First-principles data

PET-MAD-S 1.6+D3(BJ) (machine-learned potential) gives monoclinic In8Al2As8BiSb (Pm, #6) a ΔHf of -0.32 eV atom⁻¹.
optB88-vdW gives Hg substituting for Cd in Cu2CdSnTe4 (I-42m) (1 in 4) (remark: doubtful: it includes the strain energy of another functional's geometry) a substitution energy of 0.63 eV.
PBEsol predicts that the (001) surface of In2AlSb3 (Pmmn) (10.5 Å film) has a workfunction of 4.30 eV.
LDA predicts that famatinite-type In0.25Ga0.75N has a computed widest band gap in the vicinity of the Fermi level of 1.112 eV and a computed E_LUMO − E_HOMO of 1.112 eV. In the lab, In0.25Ga0.75N (alloy, P63mc) shows a band gap of 2.55 eV (film, 105 nm, 295 K, optical transmission).
r²SCAN predicts that In_Ge (next to 2 Ir and 2 Ni) in orthorhombic IrNi3La2Ge4 (Cmm2, #35) (site fraction 1/12) has a DOS within ~0.4 eV of EF of 0.651 states/eV per atom.
MS-PBEl gives the (001) surface of cubic Sr2P (Fd-3m, #227) (t_film = 12.5 Å) a computed VBM–CBM gap of 0.00 eV.
optB88-vdW predicts that V_O⁰ (4-fold site) in cubic Hf3SiO8 (P-43m, #215) (48-atom supercell, elemental reference states) (remark: doubtful: it includes the strain energy of another functional's geometry) has a defect formation enthalpy ΔHf of 6.27 eV.
AM05 predicts that Sr12Cd8GeP15 (Cm) (remark: doubtful) has a largest local magnetic moment (spin contribution) of 0.051 Bohr magnetons.